Cu5NiSn2 (Pmm2), -1.6% uniaxial strain along [010] | SevenNet-0 (machine-learned potential) | volume per atom 14 Å³ per atom
rhombohedral CaZrSb2 (R-3m) | DFT (LDA) | computed band gap 0.0 eV
orthorhombic Mn2PtPd (Pmmm) | optB86b-vdW | total magnetic moment per atom 0.0 μB/atom
CuAu-ordered Ga0.5Al0.5As, +1% uniaxial strain parallel to [001] | PET-OMat-S (machine-learned potential) | ΔE vs. the undeformed cell 0.491 meV/atom | uniaxial stress (tension positive) 0.704 GPa
Ga3Al3As5Sb (Cm) | PBE+D3(BJ) | formation energy from the elements -0.3 eV atom⁻¹
trigonal ordered Al0.5In0.5As (P-3m1) | GFN1-xTB (tight binding) | volume per atom 21 Å³ per atom
rhombohedral BaAl2TiO6 (R32) | DFT-PBEsol | hole effective mass (harmonic mean over directions) 0.948 m₀
hexagonal WSiC2 (P63mc), -1.5% uniaxial strain parallel to [0001] | DFT-PBE | volume per atom 12 Å³ per atom
tetragonal Li2PbTiO4 (I-4m2), P = 6 GPa | GLLB-SC (remark: doubtful) | electron band mass 1.02 m₀
trigonal BeZnO2 (P3m1), -0.5% uniaxial strain parallel to [1-100] | PET-OMAD-S+D3(BJ) (machine-learned potential) | ΔE vs. the undeformed cell 0.121 meV/atom | uniaxial stress (tension positive) -0.870 GPa
orthorhombic Ag5Au3Sb4 (Pmm2), constrained to the Ag5In3Sb4 lattice | DFT (LDA) | density of states N(E) averaged over approximately EF ± 0.4 eV 0.395 states/eV per atom
monoclinic TiSi2O6 (C2), (001) in-plane biaxial strain of +1.5% | RPBE | volume per atom 15 Å³ per atom
hexagonal HfSiO4 (P-6m2) | DFT-r2SCAN | ε∞ (isotropic average) 2.161 | mean long-wavelength refractive index 1.470 | birefringence (ne − no) 0.007; vs measured: HfSiO4 (phase not stated): electronic permittivity 3.8
trigonal InBP2 (P3m1) | DFT-PBE | D_calc 4.220 g cm⁻³ | mean nearest-neighbor separation 2.183 angstrom | a 3.681 angstrom | cell length c 18.87 angstrom | ⟨d⟩ from the B site to its 4 NNs 2.146 angstrom
NaCdSb (Pnma), -0.8% biaxial strain in the (001) plane | DFT-PBEsol | longest center-to-vertex distance in the Cd coordination polyhedron 2.952 angstrom | εzz (z normal to the (001) plane) 0.683 %
rhombohedral TiWCN (R3m) | DFT-PBE | formation energy from the elements -0.7 eV atom⁻¹
tetragonal Ba2ZrSnO6 (P4/mmm), +1% uniaxial strain parallel to [100] | HSE06@PBE | computed smallest direct gap 4.229 eV; vs measured: unstrained BaZr0.5Sn0.5O3 (alloy, Pm-3m): band gap 4.2 eV (UV-vis diffuse reflectance at room temperature)
NaCl-type LuBi | DFT-r2SCAN | density of states N(E) averaged over approximately EF ± 0.2 eV 0.112 states/eV per atom
monoclinic ordered HfSe1.25Te0.75 (Cm), Cm ordering, 33% unlike pairs | DFT-r2SCAN (remark: doubtful: it includes the strain energy of another functional's geometry) | formation energy from the elements -1.3 eV atom⁻¹
rhombohedral V2Mo2O11 (R-3m) | MACE-MPA-0+D3(BJ) (machine-learned potential) | bulk modulus K 46 GPa
HfZr2TaN4 (P3m1), -1% biaxial strain in the (0001) plane | DFT-PBE | a 3.089 angstrom | cell length c 22.20 angstrom | D_calc 10.82 g cm⁻³ | mean nearest-neighbor separation 2.239 angstrom | minimum distance from N to its nearest neighbors 2.215 angstrom | longest center-to-vertex distance in the N coordination polyhedron 2.321 angstrom
Ac2ZnSn (Fm-3m) | DFT (LDA) (remark: without LO-TO splitting) | highest Γ-point phonon frequency 117 cm^-1
tetragonal Sr2FeBiO6 (P4/mmm) | SevenNet-l3i5 (machine-learned potential) | shear modulus (VRH average) 70.41 GPa | VRH Young's modulus 177.4 GPa | C11 257.0 GPa | C12 57.91 GPa | C13 67.24 GPa | C33 211.3 GPa
orthorhombic NaAgCr2F8 (Immm) | DFT-HSE06 | computed band gap 3.6 eV